First-principles data

| formula | symmetry | system | functional | remark | volume [Å³/atom] | lab value |
|---|---|---|---|---|---|---|
| S1 Zr1 | P4/nmm, #129 | +0.8% biaxial strain in the (110) plane | PET-OMat-S (machine-learned potential) | - | 18 | unstrained S1 Zr1 (P4/nmm): volume = 19.88 Å³/atom (diffraction) |
| Ge1 Mg1 N2 | P3m1, #156 | - | DFT-PBEsol | - | 12 | - |
| Ba3SrSbBr5 | Imm2 | - | DFT-r2SCAN | doubtful: two programs disagree under PBEsol | 41 | - |
| Hf1 In1 Nb3 Pd1 | P1, #1 | - | DFT-PBEsol | - | 18 | - |